Calculated properties

tetragonal Ac2SrS2H4 in I4/mmm by DFT-HSE06 -> calculated band gap 2.24 eV
trigonal Nb3HfS6Te2 in P3m1 by HSE06+D3(BJ) -> calculated band gap 0.00 eV
trigonal Bi2LaLi3 in P-3m1 by DFT-HSE06 -> calculated band gap 0.30 eV
orthorhombic Ir2RuW in Cmcm by OFR2 -> calculated band gap 0.00 eV
tetragonal AlHg2AuS4 in I-42m, lattice fixed to that of AgHg2AlS4 by SOGGA11-X (remark: doubtful) -> calculated band gap 2.73 eV
Co3NiRu4 in Im-3m by HSEsol -> calculated band gap 0.00 eV
MgTiCu2Ga2 in P-3m1 by DFT-r2SCAN -> calculated band gap 0.00 eV
MgC2 in P42/mnm, +0.5% biaxial strain in the (001) plane by DFT (LDA) -> calculated band gap 2.26 eV
orthorhombic W3TaB4 in Pmm2 by DFT-HSE06 -> calculated band gap 0.00 eV
trigonal PbPtPO6 in P312 by r2SCAN+rVV10 -> calculated band gap 0.00 eV
tetragonal TlCs4Cl5 in I4, uniaxial strain ∥ [100]: +1.2% by DFT-HSE06 -> calculated band gap 5.24 eV
CaInICl2 in Cmc21 by vdW-DF-cx -> calculated band gap 3.01 eV
TaSi2 in Fddd by WC -> calculated band gap 0.00 eV; vs experimental value: TaSi2 (P6222): band gap = 0 eV (a metal, no gap)
hexagonal InTm2 in P63/mmc by DFT-HSE06 -> calculated band gap 0.00 eV
tetragonal W2ZrB2 in I4/mmm by rev-vdW-DF2 -> calculated band gap 0.00 eV
La4SnSe3 in I4/mmm, +1.6% uniaxial strain along [100], other dimensions held by HISS -> calculated band gap 0.00 eV
triclinic CdMg2PbTeSSe2 in P1 by GW (G0W0 from r2SCAN) -> calculated band gap 2.73 eV
trigonal Pt2TaSSe5 in P3m1, at 3 gigapascals by HSE06+D3(BJ) -> calculated band gap 0.00 eV
Cs4Na2Li2TeSe3 in Fmm2 by DFT-r2SCAN -> calculated band gap 2.78 eV
triclinic iron tetranitride in P-1, biaxial ε∥ = -3%, (001) plane by vdW-DF -> calculated band gap 0.00 eV
tetragonal Y2InSc2N5 in I4mm by LAK -> calculated band gap 0.94 eV
hexagonal AlGaLa in P63/mmc by DFT-PBEsol -> calculated band gap 0.00 eV
monoclinic Ga2SeTe2 in Cc, biaxial ε∥ = -1%, (010) plane by evGW0@r2SCAN -> calculated band gap 2.23 eV; vs experimental value: unstrained Ga2SeTe2 (defect zincblende, vacancies without long-range order, F-43m): band gap = 1.27 eV (optical transmission and reflectance)
monoclinic ZnHgMgSSe2 in Cc by TPSSh -> calculated band gap 1.69 eV